DFT results

PET-OMat-S (machine-learned potential) run on TiNi2Cu [Fm-3m, #225] finished: atomic volume = 12.2 Å^3/atom
bond-order (force field) run on Cd3SeTe2 [Imm2], +1.2% shear strain between [010] and [100] finished: ΔE vs. the undeformed cell = 0.209 meV atom⁻¹, shearing stress (τ) = 0.164 GPa
GGA-PBE run on t-hafnium oxide, +1% biaxial strain in the (001) plane finished: lattice parameter a = 3.639 Å, lattice parameter c = 5.221 Å, mass density = 10.11 g/cm3, mean nearest-neighbour distance = 2.084 Å, minimum distance from O to its nearest neighbors = 2.084 Å, longest O–neighbour distance in the first coordination sphere = 2.084 Å; vs measured: unstrained HfO2 (tetragonal, P42/nmc): density 10 g/cm³
optB88-vdW run on selenium (Se) [P3_121, #152], +2% uniaxial strain along [0001], other dimensions held (remark: without LO-TO splitting) finished: top zone-centre optical mode = 191 1/cm; vs measured: unstrained Se (P3221): highest zone-centre phonon 237 cm⁻¹ (Raman-active A1 mode)
GGA-PBEsol run on ordered TiAl0.5Ga0.5O3 [R3, #146], +3% biaxial strain in the (0001) plane finished: strain perpendicular to the (0001) plane = -2.667 %
GLLB-SC run on ordered Cd0.25Zn0.75O [Cm, #8], +2% uniaxial strain along [100] finished: calculated direct gap E_g,dir = 1.631 eV; vs measured: Cd0.25Zn0.75O (alloy, P63mc): band gap 2.46 eV (film, near-band-edge luminescence)
GGA-PBE run on LiLaSnP2 [Pmmm, #47] finished: E_form = -0.76 eV/atom
RPBE run on NiSi2 [Fm-3m], -3% uniaxial strain along [001] finished: atomic volume = 13.6 Å^3/atom; vs measured: unstrained NiSi2 (Fm-3m): volume 13.17 Å³/atom (diffraction)
PBEsol+U run on Hf2ZrGeO8 [Cm, #8] (remark: doubtful) finished: orientationally averaged effective hole mass (harmonic average) = 5.222 m_0
GGA-PBE run on Ba2TiSnO6 [P4/mmm, #123] finished: bulk modulus B_0 = 148 GPa
HSE run on KLaZrTiO6 [P2/m, #10], at 4.5 GPa finished: calculated direct gap E_g,dir = 4.003 eV
GGA-PBEsol run on CrSi2 [Fm-3m] (remark: doubtful: it includes the strain energy of another functional's geometry) finished: relative energy E_rel (reference: P6422 structure) = 617.6 meV atom⁻¹
GFN1-xTB (tight binding) run on B1 indium nitride, +1.5% uniaxial strain along [001] finished: ΔE vs. the undeformed cell = 2.878 meV atom⁻¹, uniaxial normal stress (compression negative) = 3.953 GPa
GGA-PBE run on Cs2Pt3S2Se2 [Fmm2, #42], +2% biaxial strain in the (001) plane (remark: doubtful) finished: effective mass of electrons = 1.11 m_0
r²SCAN run on Ni3Cu4 [I4/mmm], at 4 GPa finished: total magnetic moment per atom = 0.16 μB per atom
r²SCAN run on TaNbVN3 [P-6m2], P-6m2 order with 14% unlike pairs finished: DOS within ~0.4 eV of E_F = 0.112 states/eV per atom, ΔE vs. P3m1 order = -0.343 meV atom⁻¹